First-principles data

γ'-MoC
functional: DFT (r2SCAN)
V/N: 10.4 Å3/atom

Sr2ZrRuO6 (No. 12)
functional: SevenNet-0 (machine-learned potential)
V/N: 13.5 Å3/atom

In3GaN4 (No. 8), biaxial ε_∥ = -1.2%, (001) plane
functional: GFN1-xTB (tight binding)
V/N: 15.9 Å3/atom

ScTlSe2 (No. 166)
functional: PET-OMat-S (machine-learned potential)
V/N: 26.6 Å3/atom

WNbS4 (No. 164)
functional: vdW-DF-cx
V/N: 18.2 Å3/atom

vacancy-ordered double perovskite Cs2SnCl6, biaxial ε_∥ = -3%, (001) plane
functional: DFT (PBEsol)
V/N: 29.7 Å3/atom
observed: unstrained Cs2SnCl6 (Fm-3m): volume = 30.78 Å³/atom (diffraction)

SrSnS3 (No. 194)
functional: MACE-MPA-0 (machine-learned potential)
V/N: 25.5 Å3/atom

PtPdNi2Si4 (Pm), +2% biaxial strain in the (010) plane
functional: SevenNet-0 (machine-learned potential)
V/N: 13.9 Å3/atom

δ3-MoN, under uniaxial strain of -2% in the [0001] direction
functional: r2SCAN+D3(BJ)-ATM
V/N: 9.9 Å3/atom
observed: unstrained MoN (P63mc): volume = 10.01 Å³/atom (diffraction)

FeNbO4 (No. 65)
functional: DFT (PBEsol)
remark: not the ground state
V/N: 11.0 Å3/atom
observed: FeNbO4 (P2/c): volume = 10.82 Å³/atom (diffraction)

CoNiAl2 (No. 123), under 8 GPa pressure
functional: DFT-LDA
V/N: 10.7 Å3/atom

Ti (No. 229)
functional: EAM (force field)
V/N: 17.8 Å3/atom
observed: volume = 17.68 Å³/atom (298 K, diffraction)

HfTa2O6 (No. 164)
functional: MACE-MPA-0 (machine-learned potential)
remark: doubtful: it relaxed to a cell whose proportions differ from the given one's by over 8%
V/N: 10.6 Å3/atom

LiCo6Ge3Si3 (No. 187), under 3 GPa pressure
functional: DFT (PBE)
V/N: 12.2 Å3/atom

TiPdGe (No. 189)
functional: DFT (PBEsol)
V/N: 15.2 Å3/atom
observed: volume = 15.52 Å³/atom (293 K, diffraction)

SrTiO3 (P4mm), at 20 GPa
functional: rigid-ion Morse (force field)
V/N: 11.0 Å3/atom
observed: SrTiO3 (Pm-3m) at ambient pressure: volume = 11.91 Å³/atom (diffraction)

Sr2TiSnO6 (No. 123), under uniaxial strain of +0.5% in the [100] direction
functional: rigid-ion Morse (force field)
V/N: 12.8 Å3/atom

Ga2SeS (No. 186), under uniaxial strain of +2% in the [1-100] direction
functional: PBE+D3
V/N: 24.1 Å3/atom

In7PAs6 (No. 146), biaxial ε_∥ = +1.5%, (11-20) plane
functional: PET-OMat-S (machine-learned potential)
V/N: 29.8 Å3/atom

ZrNiAl (No. 189)
functional: WC
V/N: 15.7 Å3/atom

rhombohedral graphite (C) (R-3m), +1.5% biaxial strain in the (0001) plane
functional: r2SCAN+rVV10
V/N: 9.0 Å3/atom
observed: unstrained C (R-3m): volume = 8.74 Å³/atom (diffraction)

hcp Al (P63/mmc)
functional: PET-OMat-S (machine-learned potential)
V/N: 16.5 Å3/atom
observed: Al (Fm-3m): volume = 16.41 Å³/atom (diffraction)

AuLi (No. 194)
functional: PET-OMat-S (machine-learned potential)
V/N: 19.3 Å3/atom

WMo3Se8 (Pmm2), -1.5% biaxial strain in the (010) plane
functional: rev-vdW-DF2
V/N: 20.1 Å3/atom